trigonal MgP₂O₆ [P3̄1m, trigonal]
functional: GGA-PBEsol
static dielectric constant: 8.9

Tl3AsS3 [R3m], -0.8% biaxial strain in the (0001) plane
functional: GGA-PBEsol
remark: doubtful
static dielectric constant: 25.6

tetragonal lithium niobium oxide (Li₃NbO₄) [I4̄2m, tetragonal]
functional: GGA-PBEsol
static dielectric constant: 6.4
experimental value: Li3NbO4 (I-43m): static permittivity 15.8 (polycrystal, microwave dielectric measurement)

cubic beryllium mercury sulfide (Be₃HgS₄) [P4̄3m, cubic]
functional: GGA-PBEsol
static dielectric constant: 9.8

RbLaS2 [R-3m], on the lattice of RbLaSe2
functional: GGA-PBEsol
static dielectric constant: 16.1

orthorhombic LaSO [Cmce, orthorhombic], +2.4% shear, axes [100] and [001]
functional: GGA-PBEsol
static dielectric constant: 15.6

beta-BaB₂O₄, ε = +2% along [0001], all other strain components zero
functional: GGA-PBEsol
static dielectric constant: 8.6
experimental value: unstrained BaB2O4 (β, R3c): static permittivity 6.7 (in the basal plane, constant stress)

KCNS [Pbcm]
functional: GGA-PBEsol
static dielectric constant: 6.2
experimental value: static permittivity 7.9 (295 K, dielectric measurement at 2 MHz)

monoclinic zinc cadmium sulfide (ZnCdS₄) [P2₁/c, monoclinic]
functional: GGA-PBEsol
static dielectric constant: 16.7

half-Heusler HfNiSn
functional: GGA-PBEsol
remark: doubtful
static dielectric constant: 25.5

orthorhombic lanthanum tungsten oxide (La₂WO₆) [Pmn2₁, orthorhombic], ε_biax = -1.5% in the (001) plane
functional: GGA-PBEsol
static dielectric constant: 21.4

tetragonal calcium lead sulfide (CaPb₂S₃) [I4/mmm, tetragonal]
functional: GGA-PBEsol
remark: doubtful
static dielectric constant: 50.8

rhombohedral uranium cadmium oxide (UCdO₄) [R3̄m, rhombohedral]
functional: GGA-PBEsol
static dielectric constant: 24.1

orthorhombic GaAlPAs [Pmm2, orthorhombic], ε_biax = +2.25% in the (100) plane
functional: GGA-PBEsol
remark: doubtful
static dielectric constant: 13.1

21H-SiC [P3m1, trigonal], +3% (0001) biaxial strain, out-of-plane dimension fixed
functional: r2SCAN meta-GGA
static dielectric constant: 10.2
experimental value: unstrained SiC (4H, P63mc): static permittivity 10.3

hexagonal cesium sodium palladium silicide (CsNaPdSi₂) [P6̄m2, hexagonal]
functional: r2SCAN meta-GGA
remark: doubtful
static dielectric constant: 12.0

tetragonal sodium uranium oxide (Na₄UO₅) [I4/m, tetragonal], +0.75% [001] uniaxial strain
functional: r2SCAN meta-GGA
static dielectric constant: 10.9

Mg2CdZnO4 [P3m1], -1.2% biaxial strain in the (0001) plane
functional: GGA-PBEsol
remark: doubtful
static dielectric constant: 8.4

triclinic InAsS₃Se [P1, triclinic]
functional: GGA-PBEsol
static dielectric constant: 12.3

monoclinic La₂SiO₅ [C2/c, monoclinic], ε_biax = +3% in the (001) plane
functional: GGA-PBEsol
static dielectric constant: 13.7

orthorhombic SnZn₃S₂Se₂ [Cmm2, orthorhombic]
functional: GGA-PBEsol
static dielectric constant: 15.5

triclinic CuGaCl₃Br [P1, triclinic]
functional: GGA-PBEsol
static dielectric constant: 5.2

triclinic CaAsP₂ [P1̄, triclinic]
functional: GGA-PBEsol
remark: doubtful: it relaxed to a cell whose proportions differ from the given one's by over 8%
static dielectric constant: 19.5

Mg2SrUO6 [R-3]
functional: GGA-PBEsol
static dielectric constant: 12.7